crystal & symmetry & case & method & remark & result & measured \\
\hline
BaAlGeH & P3m1 & - & GGA-PBEsol & - & second-order elastic constant C$_{33}$ 63.19 GPa; second-order elastic constant C$_{44}$ 43.45 GPa; Hill-averaged Poisson ratio 0.190; speed of sound (longitudinal, polycrystalline) 4.676 km/s; transverse wave speed c$_{T}$ in a polycrystalline solid 2.894 km/s; Debye temperature (elastic) 346.0 K & - \\
ordered ZnS$_{0.5}$Se$_{0.5}$ & P$\bar{4}$m2 & +4.5% biaxial strain in the (001) plane & GGA-PBEsol & - & second-order elastic constant C$_{33}$ 72.61 GPa; second-order elastic constant C$_{44}$ 42.88 GPa; strain energy per atom 19.24 meV/atom; half-trace of the in-plane stress tensor (compression negative) 3.337 GPa; Hill-averaged Poisson ratio 0.291; speed of sound (longitudinal, polycrystalline) 4.656 km/s & - \\
Hf-Pd-Li compound HfPd$_{2}$Li & Fm$\bar{3}$m & - & PET-OMAD-S (machine-learned potential) & - & incompressibility 126 GPa & - \\
rock-salt LiCl & Fm$\bar{3}$m & at 2.5 GPa & GGA-PBE & - & Hill-averaged shear modulus G$_{H}$ 26.02 GPa; VRH Young's modulus 64.75 GPa; second-order elastic constant C$_{11}$ 73.57 GPa; second-order elastic constant C$_{12}$ 26.52 GPa; second-order elastic constant C$_{44}$ 27.83 GPa & LiCl (Fm-3m) at ambient pressure: C11 = 49.4 GPa (300 K), C12 = 23.1 GPa (single crystal, 300 K); LiCl (NaCl structure, Fm-3m) at ambient pressure: Young's modulus = 47.97 GPa (polycrystal, 298 K, Voigt-Reuss-Hill average of single-crystal constants, from single-crystal elastic constants); LiCl (rock salt, Fm-3m) at ambient pressure: shear modulus = 19.23 GPa (295 K, Hill average of measured single-crystal constants, ultrasonic pulse); LiCl (rock-salt, Fm-3m) at ambient pressure: C44 = 24.6 GPa (single crystal, 298 K) \\
zirconium platinum germanide (ZrPtGe) & F$\bar{4}$3m & -3% uniaxial strain along [110] & GW (G₀W₀@PBE) & - & theoretical bandgap 1.27 eV & - \\
Ru-W-Mo compound RuWMo$_{2}$ & Fm$\bar{3}$m & - & PET-OMAD-S (machine-learned potential) & without LO-TO splitting & highest-frequency Γ mode without LO–TO splitting 183 cm^-1 & - \\
GaBP2 & P3m1 & - & GGA-PBE & - & average electron effective mass 0.32 m_0 & - \\
NaNCO & R3m & +2% biaxial strain in the (0001) plane & GGA-PBEsol & - & incompressibility 23 GPa & - \\
L12-ordered Pt$_{3}$Cu & - & - & GGA-PBE & doubtful & density of states within about 0.2 eV of the Fermi energy 0.868 states/eV per atom & - \\
cadmium tin oxide (CdSnO$_{3}$) & R$\bar{3}$ & on the lattice of CdTiO3 & DFT-LDA & - & average electron effective mass 0.23 m_0 & - \\
SiO$_{2}$ & I4$_{1}$/amd & - & MACE-MPA-0 (machine-learned potential) & - & total energy with respect to the rutile-type structure 59.75 meV/atom & - \\
lanthanum gold boride (LaAu$_{2}$B$_{2}$) & I4/mmm & - & optB88-vdW & - & cell volume per atom 16.3 Å³/atom & - \\
VN & P-62m & - & r²SCAN & - & phonon-limited basal-plane resistivity at 300 K 17.51 uOhm cm; phonon-induced electrical resistivity in the c direction at 300 K 28.76 uOhm cm; electron-phonon coupling strength λ 0.203; electronic MFP λ$_{e}$ (T = 300 K) 11.61 nm & VN (Fm-3m): electron–phonon coupling constant = 0.54 (by McMillan's formula, Coulomb parameter 0.11); VN (cubic (A1), Fm-3m): resistivity = 86 μΩ cm; VN (fcc, Fm-3m): resistivity = 85 μΩ cm \\
half-Heusler TiNiGe & F$\bar{4}$3m & - & GGA-PBEsol & - & hole effective mass m$_{h}$* harmonically averaged over directions 0.878 m_0; Hill-averaged shear modulus G$_{H}$ 90.42 GPa; VRH Young's modulus 228.3 GPa; second-order elastic constant C$_{11}$ 263.9 GPa; second-order elastic constant C$_{12}$ 108.3 GPa & - \\
ordered W$_{0.5}$Mo$_{0.5}$C & Imm2 & - & r²SCAN & - & ΔE$_{f}$ -0.22 eV per atom & - \\
aluminum gallium nitride (Al$_{2}$GaN$_{3}$) & I4/mmm & - & GGA-PBEsol & - & Hill-averaged shear modulus G$_{H}$ 199.2 GPa; VRH Young's modulus 473.9 GPa; second-order elastic constant C$_{11}$ 574.6 GPa; second-order elastic constant C$_{12}$ 21.18 GPa; second-order elastic constant C$_{13}$ 170.5 GPa & - \\
hcp Mg & P6$_{3}$/mmc & - & MEAM (force field) & - & second-order elastic constant C$_{44}$ 17.14 GPa; Hill-averaged Poisson ratio 0.282; speed of sound (longitudinal, polycrystalline) 5.976 km/s; transverse wave speed c$_{T}$ in a polycrystalline solid 3.295 km/s; Debye temperature (elastic) 383.4 K & C44 = 16.7 GPa (hcp, single crystal, 298 K), Poisson's ratio = 0.28 (hcp), longitudinal speed of sound = 5.77 km/s (polycrystal, 295 K), transverse speed of sound = 3.05 km/s (polycrystal, 295 K), Debye temperature = 330 K (hcp, 298 K, calorimetric) \\
alpha′-Ag$_{3}$In & Pm$\bar{3}$m & - & WC & - & cell volume per atom 18.2 Å³/atom & volume = 17.79 Å³/atom (diffraction) \\
ordered RuGe$_{0.5}$Si$_{0.5}$ & P4/mmm & - & GGA-PBEsol & - & incompressibility 255 GPa & - \\
AlBN$_{2}$ & P3m1 & -1.2% biaxial strain in the (10-10) plane & GGA-PBE & - & cell volume per atom 8.2 Å³/atom & - \\
RuPtAgAl & F-43m & - & rVV10 & - & lowest Γ-point phonon frequency excluding acoustic modes (imaginary reported as negative) 130.4 cm^-1 & - \\
rhombohedral BaTiO$_{3}$ & - & at 2.5 GPa & GW (G₀W₀@LDA) & - & theoretical minimum direct energy gap 3.942 eV & BaTiO3 (tetragonal, P4mm) at ambient pressure: smallest direct gap = 3.13 eV (single crystal, 298 K, from k^2 extrapolation, optical absorption edge) \\
hexagonal ZnS & - & - & GGA-PBE & - & average electron effective mass 0.17 m_0 & electron mass = 0.28 m_e (experimental value quoted from Madelung's 1992 compilation) \\
KTcS4 & I41/a & - & GGA-PBEsol & - & average electron effective mass 0.69 m_0 & - \\
cubic BaF$_{2}$ & Fm$\bar{3}$m & +3% uniaxial strain along [110] & HSE06@PBE & - & theoretical bandgap 8.80 eV & unstrained BaF2 (Fm-3m): band gap = 10.5 eV \\
Be-Al-Rh compound BeAl$_{2}$Rh$_{3}$ & P$\bar{3}$m1 & - & DFT-LDA & - & ΔE$_{f}$ -0.97 eV per atom & - \\
rock-salt MgS & Fm-3m & - & GGA-PBEsol & - & Hill-averaged shear modulus G$_{H}$ 54.97 GPa; VRH Young's modulus 133.7 GPa; second-order elastic constant C$_{11}$ 153.2 GPa; second-order elastic constant C$_{12}$ 40.97 GPa; second-order elastic constant C$_{44}$ 54.23 GPa & - \\
strontium nickel germanide (SrNi$_{2}$Ge$_{2}$) & I4/mmm & - & SevenNet-l3i5 (machine-learned potential) & - & cell volume per atom 18.1 Å³/atom & - \\
GaBAs$_{2}$ & R3m & +3% uniaxial strain along [0001], other dimensions held & r²SCAN & - & theoretical bandgap 0.49 eV & - \\
cubic Na$_{2}$S & - & - & PET-OMat-S (machine-learned potential) & - & Tr(κ$_{L}$)/3 at 300 K 4.484 W/(m·K); Tr(κ$_{L}$)/3 at 300 K with zero isotopic mass variance 4.493 W/(m·K) & - \\
antifluorite Li2S & Fm-3m & -1.5% biaxial strain in the (110) plane & GGA-PBEsol & - & incompressibility 46 GPa & unstrained Li2S (Fm-3m): bulk modulus = 52 GPa \\
SrGaGeH & P3m1 & - & PET-OMAD-S (machine-learned potential) & - & second-order elastic constant C$_{44}$ 36.33 GPa; Hill-averaged Poisson ratio 0.224; speed of sound (longitudinal, polycrystalline) 4.242 km/s; transverse wave speed c$_{T}$ in a polycrystalline solid 2.529 km/s; Debye temperature (elastic) 314.9 K & - \\